## Au3Ni (space group I4/mmm)
vdW-DF-C09 results
remark: doubtful
mean Fermi velocity ⟨vF⟩: 5.398 10⁵ m/s

## Pd2Ni4ZnCd5 (space group I4/mmm)
HSE12s results
mean atomic volume: 15.1 Å^3/atom

## MgSm2Y (space group P4mm)
GGA-PBEsol results
elastic stiffness coefficient c12: 12.83 GPa
elastic stiffness coefficient c13: 25.58 GPa
elastic stiffness coefficient c33: 31.16 GPa
elastic stiffness coefficient c44: 30.97 GPa
largest atomic spin magnetic moment: 6.061 Bohr magnetons
VRH Poisson's ratio: 0.271

## BiTiS2 (space group P-6m2), using the TiBiSe2 cell parameters
HSE06 hybrid DFT results
net magnetic moment μ: 0.24 μB per atom

## ordered In0.5Ga0.5Se (space group P3m1), under an applied pressure of 1 GPa
HSE06+D3 results
calculated bandgap energy: 1.28 eV

## Mo3Cu (space group P2/m)
PET-OMat-S (machine-learned potential) results
frequency of the lowest Γ-point optical mode (negative values denote imaginary frequencies): 53.07 cm⁻¹

## GaLa2Se (space group R-3m)
DFT-LDA results
calculated bandgap energy: 0.00 eV

## anatase TiO2 (space group I41/amd), +2% (100) biaxial strain
r2SCAN meta-GGA results
frequency of the lowest Γ-point optical mode (negative values denote imaginary frequencies): 115.0 cm⁻¹
lattice thermal conductivity (κxx + κyy + κzz)/3 at 300 K: 9.143 W/mK
300 K lattice thermal conductivity (LTC) transverse to the c axis: 10.89 W/mK
phonon thermal conductivity along the c-axis at 300 K: 5.655 W/mK
mean κ_lat of the monoisotopic crystal at T = 300 K: 9.168 W/mK
measured: TiO2 (I41/amd): thermal conductivity = 13.9 W/(m K) (film, 345 nm, in the basal plane, 295 K, beam-offset time-domain thermoreflectance), thermal conductivity = 4.3 W/(m K) (film, 345 nm, along c, 295 K, time-domain thermoreflectance); TiO2 (anatase, I41/amd): thermal conductivity = 5.7 W/(m K) (300 nm polycrystalline sputtered film, through-thickness, electrical conductivity below 3 S/m, pulsed light heating thermoreflectance)

## ZrTe (space group P4/nmm)
vdW-DF3-opt1 results
remark: without LO-TO splitting
top zone-centre optical mode: 192 cm⁻¹

## O (space group Cmcm), under an applied pressure of 6 GPa
DFT-LDA results
calculated minimum direct band gap: 0.867 eV

## MgAg2TiS4 (space group I-4)
DFT-LDA results
remark: doubtful: it includes the strain energy of another functional's geometry
ΔEf: -0.88 eV atom⁻¹

## NiInBi (space group P63mc)
GGA-PBEsol results
mean atomic volume: 21.7 Å^3/atom

## CoAuCu (space group P3m1), +3% biaxial strain in the (11-20) plane, other dimensions held
EAM (force field) results
remark: without LO-TO splitting
top zone-centre optical mode: 202 cm⁻¹

## ScLu3S3O4 (space group Amm2)
GGA-PBEsol results
mean electronic dielectric constant ε∞: 7.055
long-wavelength refractive index n∞ averaged over polarisation directions: 2.656

## GaAg2BO4 (space group I-4)
HSE06 hybrid DFT results
calculated bandgap energy: 2.07 eV

## Mg2BaSeS2 (space group Immm), uniaxial strain ε = -1.5% along [001]
r2SCAN meta-GGA results
calculated minimum direct band gap: 2.384 eV

## Hf2PbSrO6 (space group Imm2), using the BaPbHf2O6 cell parameters
HSE06 hybrid DFT results
calculated minimum direct band gap: 5.152 eV

## BiLiCa (space group I4/mmm), using the CaMgBi cell parameters
r2SCAN meta-GGA results
average DOS within approximately ±0.2 eV of the Fermi level: 0.187 states/eV per atom

## Ge3N4 (space group P31c), +3.6% equibiaxial strain in (11-20), other strain components zero
GGA-PBEsol results
frequency of the lowest Γ-point optical mode (negative values denote imaginary frequencies): 117.7 cm⁻¹
mean electronic dielectric constant ε∞: 5.625
long-wavelength refractive index n∞ averaged over polarisation directions: 2.372
measured: unstrained Ge3N4 (Fd-3m): refractive index = 2.4 (Brillouin scattering combined with laser ultrasonics)

## ZrCs2Br5I (space group I4mm), +1.6% equibiaxial strain in (100), other strain components zero
GGA-PBEsol results
frequency of the lowest Γ-point optical mode (negative values denote imaginary frequencies): 15.79 cm⁻¹
mean electronic dielectric constant ε∞: 3.653
long-wavelength refractive index n∞ averaged over polarisation directions: 1.911

## ZrRb2Cl6 (space group R-3), +3.6% equibiaxial strain in (11-20), other strain components zero
HSE06+D3(BJ) results
remark: doubtful: a control may not isolate what it is meant to, or may not be quite as described
calculated bandgap energy: 4.92 eV

## GaNaS2 (space group I4/mcm)
GGA-PBEsol results
average electron effective mass: 0.24 mₑ

## Cu2MgSiO4 (space group C2/m)
PBE0 results
calculated minimum direct band gap: 3.848 eV
shear modulus (VRH average): 73.53 GPa
polycrystalline Young's modulus (Hill): 191.2 GPa
VRH Poisson's ratio: 0.300
polycrystalline longitudinal sound velocity: 7.203 km s⁻¹
polycrystalline transverse sound velocity: 3.849 km s⁻¹

## Sc4Se3STe2 (space group C2)
HSE06 hybrid DFT results
calculated bandgap energy: 1.47 eV

## KBaRu2O6 (space group Pmmm)
GGA-PBEsol results
ΔEf: -1.56 eV atom⁻¹

## InKCs2Br3Cl (space group Pm)
r2SCAN meta-GGA results
calculated bandgap energy: 3.31 eV

## InCu2 (space group Cmcm), under an applied pressure of 2 GPa
MS-B86bl results
calculated bandgap energy: 0.00 eV

## NaAsS2 (space group C2/c)
r2SCAN meta-GGA results
ΔEf: -0.71 eV atom⁻¹

## AsSCl (space group P21/m)
DFT-LDA results
calculated bandgap energy: 1.13 eV

## Rb2CaCl2I2 (space group I4/mmm), -1% biaxial strain in the (001) plane
HSE06 hybrid DFT results
calculated minimum direct band gap: 5.230 eV

## HfTiS2Se2 (space group P-3m1), under an applied pressure of 6 GPa
r2SCAN+D3(BJ)+SOC results
average DOS within approximately ±0.2 eV of the Fermi level: 0.148 states/eV per atom

## RaLi4Sb2 (space group R-3m), -1% (0001) biaxial strain
HSE06 hybrid DFT results
frequency of the lowest Γ-point optical mode (negative values denote imaginary frequencies): 60.47 cm⁻¹